Calculated properties

When tetragonal ordered Hf<sub>0.5</sub>Ti<sub>0.5</sub>C (P4/mmm) is calculated with PET-OMAD-S (machine-learned potential), the bulk modulus is 248 GPa.
We ran MACE-MPA-0 (machine-learned potential) on rhombohedral Ga<sub>3</sub>Al<sub>2</sub>NAs<sub>4</sub> (R3m) and found that its bulk modulus is 73 GPa.
We ran PET-OMat-S (machine-learned potential) on cubic VC (Fm-3m) (keeping the TaC lattice) and found that its bulk modulus is 116 GPa.
We ran PET-OMat-S (machine-learned potential) on Li3Cd (Fm-3m) and found that its bulk modulus is 22 GPa.
We ran MACE-MPA-0 (machine-learned potential) on orthorhombic PdPt<sub>5</sub>GeSi<sub>5</sub> (Pmm2) and found that its bulk modulus is 178 GPa.
We ran MACE-MPA-0 (machine-learned potential) on rhombohedral Zn<sub>2</sub>HfSiO<sub>6</sub> (R3) and found that its bulk modulus is 128 GPa.
When trigonal InAl<sub>2</sub>Sb<sub>3</sub> (P3m1) is calculated with DFT (PBE), the bulk modulus is 45 GPa.
We ran DFT (PBE) on orthorhombic In<sub>2</sub>O<sub>3</sub> (Fdd2) and found that its bulk modulus is 119 GPa. Experiment gives In2O3 (Ia-3) a bulk modulus of 184 GPa (powder, synchrotron XRD in diamond anvil cell at room temperature).
We ran SevenNet-l3i5 (machine-learned potential) on In2Ga3AlP6 (P3m1) (on the lattice of In2Ga3AlAs6) and found that its bulk modulus is 40 GPa.
When monoclinic SnSi<sub>5</sub>Ge<sub>6</sub> (C2) is calculated with SevenNet-l3i5 (machine-learned potential), the bulk modulus is 71 GPa.
When orthorhombic NbW<sub>3</sub> (Cmmm) is calculated with SevenNet-0 (machine-learned potential), the bulk modulus is 250 GPa.
When cubic InP (F-43m) is calculated with DFT (PBEsol), the bulk modulus is 67 GPa. Experiment gives InP (F-43m) a bulk modulus of 71 GPa (from measured elastic constants).